First-principles data

HfMoN3Ru (I4mm, no. 107)
functional: PBEsol
electronic DOS in a window of about ±0.2 eV centered on the Fermi energy: 0.750 states/eV per atom

InNi2O6Sb (R3, no. 146)
functional: mBJ
net magnetization: 0.00 μB per atom

CdGePbS4 (I-4, no. 82), biaxially strained by +2.4% in the (001) plane
functional: HSE06@PBE
calculated energy band gap: 2.86 eV

epsilon-InSe (P-6m2)
functional: r2SCAN+D3(BJ)
calculated minimum direct band gap: 0.818 eV
lab value: band gap = 1.31 eV (4 K, near-band-edge photoluminescence peak)

Zr2GeSiSe8 (Pmmm)
functional: PBEsol
electronic DOS in a window of about ±0.4 eV centered on the Fermi energy: 0.384 states/eV per atom

Al2InSb3 (P3m1, no. 156), -0.5% uniaxial deformation along [0001]
functional: GW (G0W0 from PBE)
remark: doubtful: the step to a band edge, which was taken from another method's bands, may not hold here
calculated energy band gap: 1.24 eV

InGa2Al3N6 (P3m1), -2.4% biaxial strain in the (10-10) plane
functional: r2SCAN
softest optical mode frequency at q = 0 (negative if unstable): 67.14 cm^-1
relative permittivity εr (electronic contribution, averaged over directions): 4.970
isotropically averaged refractive index n(λ → ∞): 2.229

HfO6Pb2Sn (Pmm2, no. 25)
functional: PBEsol
E_f: -2.07 eV/atom

corundum-type Ti2O3 (R-3c)
functional: PBE
remark: doubtful
electronic DOS in a window of about ±0.2 eV centered on the Fermi energy: 0.416 states/eV per atom

Al2Ru (Fddd, no. 70)
functional: r2SCAN
E_f: -0.77 eV/atom

ScSi3 (Pm-3m, no. 221)
functional: PBE
Hill-averaged shear modulus GH: 44.17 GPa
isotropic Young's modulus in the Voigt–Reuss–Hill (VRH) scheme: 114.6 GPa
C11: 133.2 GPa
C12: 74.84 GPa
C44: 58.35 GPa
Poisson's ratio (Hill): 0.297

SnSi4Ge5 (I-4m2), -1.2% biaxial strain in the (001) plane
functional: GFN1-xTB (tight binding)
softest optical mode frequency at q = 0 (negative if unstable): 36.14 cm^-1

CsCl-type AuMg
functional: SevenNet-0 (machine-learned potential)
average volume per atom: 18.1 Å³/atom
lab value: volume = 17.31 Å³/atom (diffraction)

cubic HfO2 (Fm-3m)
functional: PBE
calculated energy band gap: 3.83 eV
lab value: HfO2 (monoclinic, P21/c): band gap = 5.54 eV (single crystal, optical measurement quoted from earlier work)

INa (P6_3/mmc, no. 194)
functional: PET-OMAD-S (machine-learned potential)
remark: doubtful: it includes the strain energy of another functional's geometry
E_f: -1.33 eV/atom
lab value: INa (Fm-3m): formation enthalpy = -287.8 kJ/mol, or -1.491 eV/atom (298 K)

Li2PbNb2O7 (I4/mmm)
functional: r2SCAN+rVV10
E_f: -2.57 eV/atom